Computed values

When tetragonal Ba₂BiTaO₆ [P4/mmm] (7.5 GPa) is calculated with DFT (PBE), the atomic volume is 15.6 Å3/atom.
We ran Stillinger-Weber (force field) on HgZnSSe [P3m1] and found that its atomic volume is 23.8 Å3/atom.
We ran DFT-LDA on monoclinic NiSbTe₄ [P2/m] (ε_biax = +1.6% in the (010) plane) and found that its atomic volume is 26.5 Å3/atom.
When rock-salt PbSe [Fm-3m] (-1% uniaxial strain along [111]) is calculated with DFT-LDA, the atomic volume is 27.0 Å3/atom. Experimentally, unstrained PbSe (Fm-3m) has a volume of 28.45 Å³/atom (120 K, diffraction).
We ran RPBE on rhombohedral Li₃Al₂ [R3̄m] (ε_biax = +2% in the (0001) plane) and found that its atomic volume is 17.3 Å3/atom.
When Cu [Fm-3m] is calculated with DFT-LDA, the atomic volume is 10.9 Å3/atom. Experiment gives it a volume of 11.49 Å³/atom (180 K, diffraction).
We ran GFN1-xTB (tight binding) on SnGe [I-4m2] (+2% uniaxial strain along [110]) and found that its atomic volume is 20.1 Å3/atom.
We ran MACE-MPA-0 (machine-learned potential) on tetragonal In₂BAlN₄ [I4̄] and found that its atomic volume is 11.4 Å3/atom.
We ran PET-OMat-S (machine-learned potential) on monoclinic TaNbO₅ [Pm] (-2% uniaxial deformation along [001]) and found that its atomic volume is 14.2 Å3/atom.
We ran DFT (PBEsol) on orthorhombic BiAlPAs [Pmm2] (1 GPa) and found that its atomic volume is 26.7 Å3/atom.
We ran PET-OMat-S (machine-learned potential) on orthorhombic ZrNiSi₂ [Pmn2₁] and found that its atomic volume is 14.5 Å3/atom.
When cubic MgAg₆Cl₈ [Fm3̄m] is calculated with PET-OMat-S (machine-learned potential), the atomic volume is 23.2 Å3/atom.
When monoclinic ordered W₀.₇₅Mo₀.₂₅ [P2/m] is calculated with SevenNet-l3i5 (machine-learned potential), the atomic volume is 16.1 Å3/atom.
We ran DFT (PBE) on trigonal BeCdNI [P3m1] (5 GPa) and found that its atomic volume is 19.5 Å3/atom.
We ran DFT (PBEsol) on C14 TiZn₂ [P6₃/mmc] (ε_biax = -3% in the (0001) plane) and found that its atomic volume is 13.8 Å3/atom. Measurements on unstrained TiZn2 (P63/mmc) find a volume of 15.19 Å³/atom (diffraction).
When KLaSn2O6 [P4/mmm] is calculated with SevenNet-l3i5+D3(BJ) (machine-learned potential), the atomic volume is 13.6 Å3/atom.
When Sc2Ni2SnS [R3m] (+1% biaxial strain in the (0001) plane) is calculated with PET-OMat-S (machine-learned potential), the atomic volume is 17.8 Å3/atom.
When orthorhombic TiPtSi [Pnma] (ε_biax = +1.6% in the (001) plane) is calculated with DFT (PBEsol), the atomic volume is 14.9 Å3/atom.
We ran DFT-LDA on IrNiGeSi [Pmc21] (+1.2% uniaxial strain along [001]) and found that its atomic volume is 13.5 Å3/atom.
When orthorhombic ordered Sc₀.₅Ga₀.₅N [Imma] is calculated with PET-OMAD-S (machine-learned potential), the atomic volume is 10.4 Å3/atom.
We ran DFT (PBEsol) on orthorhombic ordered Mg₀.₅Zn₀.₅O [Pmc2₁] (+1.6% uniaxial deformation along [100]) and found that its atomic volume is 11.9 Å3/atom.
When rhombohedral InB₂N₃ [R3̄c] is calculated with rev-vdW-DF2, the atomic volume is 11.1 Å3/atom.
When HgZn5Se6 [Pm] is calculated with SevenNet-l3i5 (machine-learned potential), the atomic volume is 24.8 Å3/atom.
We ran DFT-LDA on WMoO6 [P21/m] (at 4 GPa) and found that its atomic volume is 13.3 Å3/atom.
We ran DFT (r2SCAN) on orthorhombic ordered W₀.₅Mo₀.₅ [Cmmm] and found that its atomic volume is 15.8 Å3/atom.
When CrMoB2 [I-4m2] is calculated with DFT (PBEsol), the atomic volume is 9.2 Å3/atom.
We ran DFT (PBEsol) on beta-MoSi₂ [P6₂22] and found that its atomic volume is 13.2 Å3/atom. Measurements on MoSi2 (I4/mmm) find a volume of 13.42 Å³/atom (diffraction).
When trigonal AuAlO₂ [P3m1] is calculated with DFT (r2SCAN), the atomic volume is 13.0 Å3/atom.
We ran PET-OMat-S (machine-learned potential) on PdCoO₂ delafossite (12 GPa) and found that its atomic volume is 9.9 Å3/atom.
When GaB3P4 [P-43m] is calculated with GFN1-xTB (tight binding), the atomic volume is 14.6 Å3/atom.
We ran DFT (PBE) on BaSrTi2O6 [P4/mmm] (+1.5% uniaxial strain along [001]) and found that its atomic volume is 12.7 Å3/atom.
When trigonal Cs₄BiTaF₁₂ [P3̄m1] (-3% uniaxial deformation along [11̄00]) is calculated with SevenNet-0+D3(BJ) (machine-learned potential), the atomic volume is 22.2 Å3/atom.